Computed values

Q: What does DFT-r2SCAN give for Sn2Be2P3As [C2, monoclinic]?
A: The orientationally averaged effective hole mass (harmonic average) is 0.230 m_e, the Voigt–Reuss–Hill shear modulus is 52.90 GPa, the Hill Young's modulus E_H is 128.9 GPa, the Voigt-Reuss-Hill Poisson ratio ν_VRH is 0.218 and the longitudinal sound velocity v_l (polycrystalline) is 5.841 km/s.

Q: What does DFT-HSE06 give for Ga3Al2N3As2 [C2, monoclinic] (-1.5% biaxial strain in the (001) plane)?
A: The conduction-band effective mass is 0.31 m_e.

Task: estimate the HSE06+D3 result for CO2 [P42/mnm, tetragonal].
Answer: cell volume per atom 15.1 Å^3/atom
Measurements on CO2 (Pa-3) find a volume of 14.82 Å³/atom (150 K, diffraction).

Task: estimate the r²SCAN+D3(BJ)-ATM+SOC result for Cd4Au3 [I4/mmm, tetragonal].
Answer: near-Fermi-level density of states (DOS, window half-width ≈ 0.2 eV) 0.307 states/eV per atom

Task: estimate the MS1 result for PbSiGe2 [Amm2, orthorhombic].
Answer: E_form 0.22 eV per atom

Q: What does r²SCAN+D3(BJ) give for AlNi5Se2 [I4/mmm, tetragonal] (+0.75% biaxial strain in the (001) plane)?
A: The strain along the (001) plane normal is -0.792 %.

Task: estimate the DFT-PBEsol result for PbIn2Ni5 [I4/mmm, tetragonal].
Answer: bulk elastic modulus 146 GPa

Task: estimate the PET-OMAD-S (machine-learned potential) result for BiHgBaNa [F-43m, cubic] (+1% biaxial strain in the (111) plane).
Answer: strain energy per atom 0.914 meV atom⁻¹ and mean in-plane stress σ_∥ (positive = tensile) 0.437 GPa

Q: What does MS2 give for ZrSeTe [P3m1, trigonal] (remark: doubtful: it includes the strain energy of another functional's geometry)?
A: The energy relative to the P1 phase is -5.95 meV atom⁻¹.

Q: What does DFT-r2SCAN give for NbTaAgSb3 [I212121, orthorhombic]?
A: The near-Fermi-level density of states (DOS, window half-width ≈ 0.4 eV) is 0.515 states/eV per atom.

Q: What does DFT-r2SCAN give for GaAlP2 [P3m1]?
A: The conduction-band effective mass is 0.33 m_e.

Q: What does DFT-PBEsol give for CuPt2Co3 [C2/m, monoclinic]?
A: The near-Fermi-level density of states (DOS, window half-width ≈ 0.2 eV) is 0.840 states/eV per atom, the spin polarization near E_F is -59.77 % and the maximum local spin moment is 1.799 Bohr magnetons.

Q: What does WC give for Ti3Al4O12 [R-3, rhombohedral]?
A: The calculated minimum direct band gap is 2.863 eV.

Q: What does PET-MAD-S 1.6+D3(BJ) (machine-learned potential) give for Nb2La2BaO9 [I4/mmm, tetragonal]?
A: The cell volume per atom is 13.9 Å^3/atom.

Task: estimate the PET-OMat-S (machine-learned potential) result for USi3 [Pm-3m, cubic] (+1.5% biaxial strain in the (001) plane).
Answer: cell volume per atom 16.5 Å^3/atom
Measurements on unstrained USi3 (Pm-3m) find a volume of 16.36 Å³/atom (diffraction).

Q: What does r²SCAN+D3(BJ) give for C8H18As2O4 [C2/m]?
A: The ρ_calc is 1.631 g/cm^3, the mean NN distance is 1.146 Å, the lattice parameter a is 12.98 Å, the b-axis length is 6.867 Å, the cell length c is 8.036 Å and the conventional-cell β is 111.2 degrees.